{"compound": "Li3VS3Se", "space_group": "R3m", "method": "DFT-PBEsol", "static dielectric constant": 4.3}
{"compound": "Mg4Pd2GaAl", "space_group": "P-6m2", "method": "SevenNet-l3i5 (machine-learned potential)", "remark": "without LO-TO splitting", "highest zone-center phonon frequency [cm-1]": 285}
{"compound": "MgTlAs", "space_group": "P4/nmm", "system": "on the lattice of MgTlSb", "method": "DFT-HSE06", "computed smallest direct gap [eV]": 0.282}
{"compound": "Y2BiO2", "space_group": "I4/mmm", "method": "rev-vdW-DF2", "lowest optical phonon at the zone centre (negative if imaginary) [cm⁻¹]": 61.16}
{"compound": "AuLi2Zn", "space_group": "F-43m", "method": "PET-OMat-S (machine-learned potential)", "elastic constant C44 [GPa]": 37.83, "Poisson's ratio (Hill average)": 0.366}
{"compound": "Cs3KH4", "space_group": "Cmmm", "method": "DFT-PBEsol", "static dielectric constant": 11.1}
{"compound": "AgAl3As2Se2", "space_group": "P-4m2", "method": "DFT (LDA)", "volume [Å³/atom]": 23.3}
{"compound": "CdZn4SSe4", "space_group": "R3m", "method": "DFT-PBEsol", "volume [Å³/atom]": 22.8}
{"compound": "Y2S2Te", "space_group": "P-3m1", "method": "DFT (LDA)", "hole mass (harmonic mean over directions) [m_e]": 0.341}
{"compound": "K2AuBr3Cl", "space_group": "Amm2", "method": "MACE-MPA-0 (machine-learned potential)", "volume [Å³/atom]": 35.4}
{"compound": "PtS", "space_group": "P42/mmc", "method": "LAK", "computed smallest direct gap [eV]": 0.799, "measured": "optical gap = 0.8 eV (300 K, direct)"}
{"compound": "TiS", "space_group": "P63/mmc", "system": "-3.6% uniaxial strain along [1-100], other dimensions held", "method": "r2SCAN+rVV10", "density of states within about 0.2 eV of the Fermi level [states/eV per atom]": 0.480, "mean Fermi velocity [10⁵ m/s]": 2.890, "energy relative to the unstrained cell [meV/atom]": 13.36, "uniaxial stress, positive in tension [GPa]": -8.655}
{"compound": "Ti4RuPd", "space_group": "P4/mmm", "method": "DFT (LDA)", "remark": "doubtful: it includes the strain energy of another functional's geometry", "formation energy [eV/atom]": -0.49}
{"compound": "CaMn2Ge2", "space_group": "Fmmm", "method": "DFT-HSE06", "density of states within about 0.4 eV of the Fermi level [states/eV per atom]": 0.310, "spin polarisation near the Fermi level [%]": -27.92, "largest spin moment on one atom [μB]": 4.293, "measured": "CaMn2Ge2 (I4/mmm): ordered moment = 2.67 μB (for Mn, 2 K, neutron powder diffraction)"}
{"compound": "BeZnGe2P2As2", "space_group": "P1", "method": "PET-OMAD-S+D3(BJ) (machine-learned potential)", "volume [Å³/atom]": 19.0}
{"compound": "Ag4SnGe", "space_group": "P1", "method": "DFT-HSE06", "volume [Å³/atom]": 18.9}
{"compound": "Zn2HfSnO6", "space_group": "R3", "method": "DFT-PBEsol", "volume [Å³/atom]": 11.4}
{"compound": "La4Sc", "space_group": "R-3m", "method": "PET-MAD-S 1.6 (machine-learned potential)", "remark": "without LO-TO splitting", "highest zone-center phonon frequency [cm-1]": 122}
{"compound": "RuNiMgGa", "space_group": "F-43m", "method": "DFT-r2SCAN", "computed band gap [eV]": 0.00}
{"compound": "Mg4GeSe5", "space_group": "I4/m", "system": "+1.5% biaxial strain in the (001) plane", "method": "DFT-r2SCAN", "volume [Å³/atom]": 21.4}
{"compound": "CdHe2HfF6", "space_group": "Fm-3m", "method": "mBJ", "remark": "doubtful", "hole mass (harmonic mean over directions) [m_e]": 1.111}
{"compound": "Li2BaSnO4", "space_group": "I-42m", "method": "DD-r2SCANH", "computed band gap [eV]": 5.77}
{"compound": "Ti2SSe2Te", "space_group": "P3m1", "system": "on the lattice of Hf2SSe2Te", "method": "r2SCAN+D3(BJ)", "lowest optical phonon at the zone centre (negative if imaginary) [cm⁻¹]": 17.69}
{"compound": "Ga2AlBN4", "space_group": "P-42m", "method": "DFT-HSE06", "computed smallest direct gap [eV]": 4.288}